Simulation summary

Crystal; Space group; System; Functional; Volume [Å³/atom]; lab value
disilver carbonate (Ag₂CO₃); P2₁/m, monoclinic; at 7.5 GPa; CAM-B3LYP; 12; Ag2CO3 (P21/m) at ambient pressure: volume 12.57 Å³/atom (diffraction)